compound, space group, system, theory, remark, calculated E_gap [eV], experimental value
2H-silicon carbide, -, -, HSE06, -, 3.3, band gap = 3.2 eV (2H)
CdHg3F8, Pm, -, DD-PBE0, -, 4.2, -
Rb2H2Te, C2/c, +1.6% biaxial (100) strain at constant perpendicular cell length, DD-RSH-CAM, "doubtful: the step to a band edge, which was taken from another method's bands, may not hold here", 4.9, -
Li2Ga, Cmcm, "ε = +2% along [010], all other strain components zero", LDA (VWN), -, 0.0, -
CuSnF6, P-1, [010] axis strained uniaxially by -1.5%, HSE06, -, 4.3, -
VPd2Ni, P4/mmm, same cell size and shape as VPd2Au, HSE06, -, 0.0, -
BeCdSe2, P-4m2, -, r2SCAN50, -, 5.0, -
Mg2Zn3CdSe4Te2, P1, -, GW (G₀W₀@PBEsol), -, 2.4, -
zinc-blende beryllium sulfide, F-43m, +1% (110) biaxial strain, QSGW, -, 5.0, unstrained BeS (F-43m): band gap = 5.5 eV
NbFeNiSi2, I-4m2, same cell size and shape as ZrFeNiSi2, r²SCAN, -, 0.0, -
Ta4W3, P6/mmm, -, HSE06, -, 0.0, -
LiGaSe2, I-42d, -, CAM-B3LYP+SOC, -, 5.6, "band gap = 3.3 eV (powder, diffuse reflectance)"
CsLiSe, P4/nmm, -, PBEsol, -, 2.4, -
ScSbNi2O6, R3, -, HISS, not the ground state, 5.5, -
In4BSb5, R3m, -, HISS, -, 0.0, -
IrAsTe, P213, same cell size and shape as IrSbTe, M11, -, 5.6, -
Ga4P2AsSb, P-4m2, -, HSE06, -, 1.3, -
SnHg3ZnTe5, R3m, -, HSE06, -, 0.6, -
CaZn3O4, P-43m, -, rSCAN, -, 1.9, -
Pd2S2IBr3, Pm, -, r²SCAN, -, 0.0, -
Ti2CN4, P-3m1, -, SCAN+rVV10, -, 1.1, -
InGa2Al3Sb6, P3m1, at 3 GPa, BEEF-vdW, doubtful: the gap is so narrow that the bands may be crossed or inverted, 0.1, -
ordered In0.8Ga0.2N, I-4, -, r²SCAN, -, 0.2, "In0.8Ga0.2N (alloy, P63mc): band gap = 0.98 eV (film, 10 K, photoluminescence)"
tantalum ditelluride (TaTe2), R3m, -, HSE06, -, 0.0, "TaTe2 (C2/m): band gap = 0 eV (metallic, no gap)"
Sc2PbHfO6, R3, -, vdW-DF3-opt1, -, 3.1, -
ErCoCu, Imma, -, PBEsol+DMFT, 4f levels left out, 0.0, -
Hf2SnS2Se4, P3m1, -, HSE06+D3(BJ), -, 0.9, -
ordered Ba0.8Ca0.2Se, I4/mmm, same cell size and shape as Ba4CaTe5, LMBJ, -, 3.0, -
BiInSe3, P21/m, -, rVV10, -, 0.6, "BiInSe3 (alloy, R-3m): band gap = 0.85 eV (film, optical)"
FeB-type lanthanum monosilicide, -, -, HSEsol, -, 0.0, "band gap = 0 eV (a metal, no gap)"
zinc-blende beryllium oxide, -, +2% biaxial (110) strain at constant perpendicular cell length, HSE06, -, 8.5, unstrained BeO (P63mc): band gap = 10.6 eV
zinc-blende indium phosphide, F-43m, -2% (110) biaxial strain, HSE06, -, 1.4, unstrained InP (F-43m): band gap = 1.35 eV (300 K)